First-principles data

Compound; Space group; System; Method; Calculated smallest direct gap [eV]; experimental value
LaOI; P4/nmm, #129; -; PBE+D3(BJ); 3.325; band gap = 4.82 eV (powder, diffuse reflectance)
Zn2CdHgS4; P-42m, #111; -; HSE06@PBE; 1.880; -
PbSiC2; P3m1, #156; -; HSE06@PBE; 1.381; -
MgGeC2N4; C2/m, #12; with the lattice vectors of MgSnC2N4; PBE; 1.628; -
ScGe2SbTe5; P3m1, #156; +1.6% [1-100] uniaxial strain; HSE06; 0.622; -
Sr2CaHf3O9; P4/mmm, #123; -; HSE03; 5.408; -
Sc3AlN4; Cmmm; -; GW (G0W0 from PBE); 1.200; -
CaMg2As2; P-3m1, #164; -; HSE06@PBE; 2.404; -